monoclinic ZnHg3Se2Te2 (space group Pm)
functional: PBEsol
atomic volume: 30.0 Å³ per atom

monoclinic GeSi5 (space group Cm), Ge_{Si}^0 (site 5 of 10), 36-atom supercell, Ge-rich conditions
functional: PBEsol
ΔE_f: 0.14 eV

monoclinic MoSTe (space group Cm), free-standing 2D crystal, layer number N = 1
functional: PBE0@PBE
remark: doubtful
electron affinity χ: 2.91 eV

trigonal PtK2C2 (space group P-3m1), Co_{Pt}, site fraction 1/6
functional: r²SCAN
lattice constant a: 5.138 Å
unit-cell parameter c: 5.177 Å
mean distance between the dopant and its 2 nearest neighbours: 1.901 Å
relative change in mean atomic volume: -0.248 %

trigonal Zn2PI (space group P3m1), (11-20)-oriented surface, 8.1-Å-thick slab
functional: PBEsol
ionization potential: 5.40 eV

rhombohedral ordered Cd0.5Zn0.5S (space group R3m), (11-20)-oriented surface, 11.8-Å-thick slab
functional: PBE
computed bandgap: 1.85 eV

Al2In2Sb3N (space group Cmm2)
functional: PBE
remark: doubtful: the cell and its end members may not have kept one structure
mixing enthalpy with respect to P-43m In4Sb3N and P-43m Al4Sb3N: -17.47 meV/atom

monoclinic InAl5P6 (space group Cm)
functional: PBEsol
lattice constant a: 6.781 Å
lattice parameter b: 11.75 Å
unit-cell parameter c: 6.781 Å
density: 2.840 g/cm^3
avg. NN distance r_NN: 2.378 Å
angle between the a and c axes of the conventional cell: 109.4 degrees

WMoSSe3 (space group P3m1), neutral Se-on-W antisite, under -2% of biaxial strain in the (0001) plane, 24-atom cell
functional: PBE+D3(BJ)
total spin moment per cell: 0.088 Bohr magnetons
largest on-site spin moment: 0.037 Bohr magnetons

L10 ZnNi (space group P4/mmm), (110)-oriented surface, 5.8-Å-thick slab
functional: PBE
avg. NN distance r_NN: 2.476 Å
extent of the slab's atomic coordinates along the surface normal: 4.006 Å
shortest interatomic distance d_min: 2.419 Å

WVS4 (space group C2/m)
functional: PBE+D3(BJ)
lattice constant a: 24.22 Å
lattice parameter b: 3.147 Å
unit-cell parameter c: 5.461 Å
density: 5.943 g/cm^3
avg. NN distance r_NN: 2.355 Å
angle between the a and c axes of the conventional cell: 103.0 degrees

VO2, (100) film, about 9 Å thick
functional: r²SCAN
workfunction: 5.96 eV

rhombohedral ordered ZnS0.5Se0.5 (space group R3m)
functional: RPBE
atomic volume: 23.3 Å³ per atom

orthorhombic Ta2O5 (tantala) (space group Cmmm), (010)-oriented surface, 19.5-Å-thick slab
functional: PW91
remark: doubtful: it includes the strain energy of another functional's geometry
surface energy per unit area: 0.56 J m⁻²

orthorhombic CoReP (space group Pnma), (010)-oriented surface, 7.5-Å-thick slab
functional: SevenNet-l3i5 (machine-learned potential)
surface energy per unit area: 1.72 J m⁻²

tetragonal YVO4 (yttrium orthovanadate) (space group I41/amd), (100)-oriented surface, 10.7-Å-thick slab
functional: PBE+U
electron affinity χ: 4.32 eV

VMoN2 (space group P63/mmc), neutral Mo vacancy, 32-atom cell, from the pure elements
functional: PET-OMat-S (machine-learned potential)
ΔE_f: 1.74 eV

L12 Pt3Pd
functional: PBE
lattice constant a: 3.958 Å
density: 18.52 g/cm^3
avg. NN distance r_NN: 2.799 Å
shortest interatomic distance d_min: 2.799 Å

tetragonal Ru2LaSi2 (space group I4/mmm), Si_{Ru}^0, vs. pure elements, 25 atoms/cell
functional: PBE
remark: doubtful: it includes the strain energy of another functional's geometry
ΔE_f: 1.80 eV

tetragonal K5Te3 (space group I4/m), Li_{i}^0, 32-atom supercell, K-rich conditions
functional: r²SCAN
remark: doubtful: it includes the strain energy of another functional's geometry
ΔE_f: -1.09 eV

trigonal K2PtF6 (potassium hexafluoroplatinate(IV)) (space group P-3m1), (10-10)-oriented surface, 5.1-Å-thick slab
functional: PBE
electron affinity χ: 3.15 eV

B2 FeCo (space group Pm-3m)
functional: PBEsol
atomic volume: 11.0 Å³ per atom
measured: volume = 11.66 Å³/atom (diffraction)

tetragonal AgO (silver(I,III) oxide) (space group I41/a), (001)-oriented surface, 9.2-Å-thick slab
functional: PBE
computed bandgap: 0.00 eV
measured: bulk AgO (monoclinic, P21/c): band gap = 0.7 eV

Mg3Se2S (space group Cmc21)
functional: HSE06@PBE
computed minimum direct energy gap: 3.802 eV